| Compound | Symmetry | System | Theory | Remark | Result | experiment |
|---|---|---|---|---|---|---|
| Ti₃W₅ | Pmm2 | - | HSE06 | - | enthalpy of formation 0.11 eV atom⁻¹ | - |
| CdZnSi2SbP3 | P1 | at 8 GPa | PBEsol+D3(BJ) | - | calculated lowest direct bandgap 0.800 eV | - |
| Al2BAs3 | P3m1 | at 1.5 GPa | HSE06 | - | calculated E_g 1.28 eV | - |
| ordered In₀.₅Al₀.₅Te | C2/m | - | HSE06 | - | calculated lowest direct bandgap 1.825 eV; hole eff. mass (directional harmonic avg.) 0.747 m0 | - |
| chalcopyrite zinc tin nitride | - | - | PET-OMat-S (machine-learned potential) | - | V/N 13.9 Å3/atom | - |
| SrNiF6 | R-3m | - | M11 | - | calculated E_g 9.74 eV | - |
| GaAl₃P₃Sb | Cm | 4 GPa | HSE06 | - | calculated E_g 1.13 eV | - |
| ordered Mg₀.₅Zn₀.₅Se | P3m1 | - | r2SCAN | - | hole eff. mass (directional harmonic avg.) 0.425 m0; relative energy vs. the P4̄m2 polymorph 2.44 meV atom⁻¹ | - |
| Sr₂Ag | Pnnm | - | HSE06 | - | V/N 45.0 Å3/atom | - |
| Ag6Si | C2/m | - | SG4 | - | enthalpy of formation 0.04 eV atom⁻¹ | - |
| In₂Al₅Sb₇ | R3m | fixed In₂Ga₅Sb₇ cell | optB88-vdW | - | calculated lowest direct bandgap 0.767 eV | - |
| InAl₄P₄Sb | R3m | - | PBEsol | - | shear modulus (VRH average) 38.11 GPa; VRH-averaged elastic modulus E 97.48 GPa; single-crystal elastic constant C11 131.2 GPa; single-crystal elastic constant C12 47.37 GPa; single-crystal elastic constant C13 40.26 GPa | - |
| KMgBi | P4/nmm | - | HSE06 | - | calculated lowest direct bandgap 0.965 eV | band gap = 0.02 eV (single crystal, 5.2 K, scanning tunnelling spectroscopy) |
| Cs₂SrCdBi₂ | P4̄m2 | fixed Cs₂SrMgBi₂ cell | PBEsol | - | lowest optical-branch frequency at the BZ center (negative for an imaginary mode) 38.60 cm^-1 | - |
| Ge2SnS2Se4 | P3m1 | - | TASK | - | hole eff. mass (directional harmonic avg.) 0.502 m0 | - |
| AuCuGa₂Te₄ | I4̄2m | - | HISS | - | calculated E_g 0.70 eV | - |
| La4PdAg3 | P4/mmm | - | HSE06 | doubtful: it includes the strain energy of another functional's geometry | enthalpy of formation -0.42 eV atom⁻¹ | - |
| NaCdP | P4/nmm | - | PET-OMAD-S (machine-learned potential) | - | single-crystal elastic constant C44 17.42 GPa; Poisson's ratio ν_H in the Hill approximation 0.291; isotropic aggregate V_P 3.946 km/s; isotropic aggregate V_S 2.141 km/s; Debye characteristic temperature from elastic data 254.9 K | - |
| GeSiCSn | Cc | 2.5 GPa | HSE06 | - | calculated E_g 0.45 eV | - |
| Cu3AlS4 | I-42m | +0.75% uniaxial strain along [001] | PBEsol | - | lowest optical-branch frequency at the BZ center (negative for an imaginary mode) 93.66 cm^-1 | - |
| HfV₂N | P4/nmm | - | PBEsol | - | V/N 12.5 Å3/atom | - |
| Al₂Si₂SO₅ | Cm | - | AM05 | doubtful | hole eff. mass (directional harmonic avg.) 2.040 m0 | - |
| ScPO₄ (scandium phosphate) | P2₁/c | - | PET-OMAD-S (machine-learned potential) | without LO-TO splitting | highest-frequency Γ mode without LO–TO splitting 869 cm^-1 | - |
| PtS₂Cl₂ | C2/m | +2.4% [010] uniaxial strain | rev-vdW-DF2 | - | calculated lowest direct bandgap 0.768 eV | - |
| Nb₆WPt | I4/mmm | - | PBEsol | - | lowest optical-branch frequency at the BZ center (negative for an imaginary mode) 105.0 cm^-1 | - |
| Mg₂ZrIn | P4/mmm | - | HSE06 | - | V/N 21.4 Å3/atom | - |
| Ti₅MoSi₂ | P4̄m2 | - | HSE06 | doubtful: it includes the strain energy of another functional's geometry | enthalpy of formation -0.45 eV atom⁻¹ | - |
| Sc₃In₂Al₂N₇ | R3̄m | - | PBE0 | - | single-crystal elastic constant C33 485.6 GPa; single-crystal elastic constant C44 137.2 GPa; Poisson's ratio ν_H in the Hill approximation 0.232; isotropic aggregate V_P 8.563 km/s; isotropic aggregate V_S 5.057 km/s; Debye characteristic temperature from elastic data 755.8 K | - |
| LaBi₂O₄Br | P4/mmm | - | vdW-DF-cx | - | enthalpy of formation -2.24 eV atom⁻¹ | - |
| NbS (niobium monosulfide) | I4₁md | - | r2SCAN | - | basal-plane ρλ 9.763 10⁻¹⁶ Ω m²; ρλ product along [001] 16.99 10⁻¹⁶ Ω m² | - |
| Sr₂CaO₂ClBr | I4mm | - | MACE-MPA-0 (machine-learned potential) | - | shear modulus (VRH average) 23.63 GPa; VRH-averaged elastic modulus E 61.17 GPa; single-crystal elastic constant C11 116.2 GPa; single-crystal elastic constant C12 43.91 GPa; single-crystal elastic constant C13 18.00 GPa; single-crystal elastic constant C33 73.81 GPa | - |
| Ga₄NP₂Sb | P3m1 | +1% [11̄00] uniaxial strain | r2SCAN | - | lattice parameter along the a axis 3.829 Å; unit cell dimension c 12.66 Å; volumetric mass density 4.965 g cm⁻³; average nearest-neighbor distance ⟨d_NN⟩ 2.242 Å; shortest N–neighbor distance in the first coordination shell 1.947 Å; first-shell N bond distance (max.) 1.947 Å | - |